First-principles data

| Compound | Symmetry | Case | Functional | Result | lab value |
|---|---|---|---|---|---|
| orthorhombic niobium tungsten molybdenum selenide (Nb₂WMoSe₈) | #25 | - | r2SCAN+rVV10 | a 3.384 angstrom; lattice parameter b 12.99 angstrom; c 5.867 angstrom | - |
| monoclinic BiYCd₂O₄Br₂ | #6 | S on the Br site (2-fold site), doped with 25% sulfur | DFT-PBEsol | a 6.426 angstrom; lattice parameter b 4.156 angstrom; c 7.662 angstrom; average distance from the impurity site to its closest neighbour 2.504 angstrom; volume change per atom -2.726 % | - |
| monoclinic hafnium zirconium titanium silicide (HfZr₂TiSi₄) | #6 | Nb on the Zr site (site 1 of 2), doped with 12.5% niobium | DFT-PBE | a 5.225 angstrom; lattice parameter b 3.750 angstrom; c 6.855 angstrom; average nearest-neighbor distance at the 7-coordinate dopant site 2.694 angstrom; volume change per atom -0.960 % | - |
| tetragonal copper zinc tin sulfide (Cu₂ZnSnS₄) | #82 | Cd on the Zn site, 1 in every 4 substituted | DFT-PBEsol | a 5.408 angstrom; c 10.84 angstrom; average nearest-neighbor distance at the 4-coordinate dopant site 2.493 angstrom; volume change per atom 1.605 % | - |
| chalcopyrite InLiTe₂ | #122 | - | DFT (r2SCAN) | a 6.489 angstrom; c 12.66 angstrom | a = 6.398, c = 12.46 Å |
| trigonal titanium tantalum aluminum carbide (TiTaAlC) | #164 | Nb on the Ti site, doped with 12.5% niobium | DFT-PBEsol | a 3.059 angstrom; c 13.75 angstrom; average nearest-neighbor distance at the 3-coordinate dopant site 2.138 angstrom; volume change per atom 0.100 % | - |
| trigonal Se | #152 | - | DFT-PBEsol | a 4.029 angstrom; c 5.131 angstrom | a = 4.366, c = 4.954 Å (hexagonal A8) |
| vanadium chromium chloride (VCrCl₆) | - | 2D sheet | DFT-PBEsol | a 5.982 angstrom; average distance from each atom to its closest neighbor 2.329 angstrom; z_max − z_min of the atomic positions 2.665 angstrom; average distance between Cl and its 2 nearest neighbours 2.338 angstrom | - |
| Bi₄Sb₂Te₉ | - | 2D sheet | DFT (r2SCAN) | a 4.364 angstrom; lattice parameter b 11.58 angstrom; z_max − z_min of the atomic positions 7.561 angstrom | - |
| 3R delafossite CuYO₂ | - | Pb on the Cu site, 1 in every 7 substituted | DFT-PBEsol | a 3.481 angstrom; c 17.42 angstrom; average nearest-neighbor distance at the 2-coordinate dopant site 2.338 angstrom; volume change per atom 1.280 % | - |
| orthorhombic Si₃C₂Ge | #25 | In on the Si site (site 2 of 4), 1 in every 12 substituted | DFT-PBEsol | a 3.113 angstrom; lattice parameter b 10.79 angstrom; c 4.832 angstrom; average nearest-neighbor distance at the 2-coordinate dopant site 2.321 angstrom; volume change per atom 3.089 % | - |
| trigonal Sn₂Ge₃Si₃ | #156 | As on the Si site (next to 1 Ge and 3 Si), doped with 8.33% arsenic | DFT-PBEsol | a 4.123 angstrom; c 13.39 angstrom; average nearest-neighbor distance at the 4-coordinate dopant site 2.541 angstrom; volume change per atom 0.682 % | - |